{"formula": "α-quartz SiO₂", "sg": "P3₁21", "xc": "MACE-MPA-0+D3(BJ) (machine-learned potential)", "atomic volume [A^3/atom]": 12.6, "measured": "volume 12.56 Å³/atom (298 K, diffraction)"}
{"formula": "orthorhombic KAsO₂", "sg": "Pbcm", "case": "(100) plane strained biaxially by -1%", "xc": "MACE-MPA-0 (machine-learned potential)", "atomic volume [A^3/atom]": 19.2, "measured": "unstrained KAsO2 (Pbcm): volume 18.03 Å³/atom (diffraction)"}
{"formula": "tetragonal Sn₄PbSe₅", "sg": "I4/mmm", "case": "(001) plane strained biaxially by -0.8%", "xc": "GGA-PBEsol", "atomic volume [A^3/atom]": 26.3}
{"formula": "orthorhombic Zr₂HfGeO₈", "sg": "Imm2", "xc": "MACE-MPA-0+D3(BJ) (machine-learned potential)", "atomic volume [A^3/atom]": 12.1}
{"formula": "trigonal Cd₂CaP₂", "sg": "P-3m1", "case": "(0001) plane strained biaxially by +1%", "xc": "GGA-PBEsol", "atomic volume [A^3/atom]": 22.0, "measured": "unstrained Cd2CaP2 (P-3m1): volume 22.28 Å³/atom (diffraction)"}
{"formula": "trigonal Se", "sg": "P3221", "case": "-3.6% biaxial strain in the (10-10) plane", "xc": "PBE+D3(BJ)", "atomic volume [A^3/atom]": 24.0, "measured": "unstrained Se (P3121): volume 27.26 Å³/atom (diffraction)"}
{"formula": "orthorhombic SnTi₂Ba₃O₉", "sg": "Cmmm", "case": "at 10 gigapascals", "xc": "r²SCAN", "atomic volume [A^3/atom]": 12.6}
{"formula": "monoclinic Ni₃Pt₅Ge₂Si₆", "sg": "Pm", "case": "[100] axis strained uniaxially by +1.2%", "xc": "PET-OMat-S (machine-learned potential)", "atomic volume [A^3/atom]": 14.5}
{"formula": "cubic SnGe₇", "sg": "P-43m", "xc": "GFN1-xTB (tight binding)", "atomic volume [A^3/atom]": 25.2}
{"formula": "hexagonal Al₆RuNi", "sg": "P-6m2", "xc": "PET-OMat-S (machine-learned potential)", "atomic volume [A^3/atom]": 15.1}
{"formula": "TiPt2NiSi4", "sg": "Pm", "case": "+1% biaxial strain in the (010) plane", "xc": "GGA-PBE", "atomic volume [A^3/atom]": 14.9}
{"formula": "rhombohedral Zn₂SbBr", "sg": "R-3m", "xc": "GGA-PBE", "atomic volume [A^3/atom]": 24.4}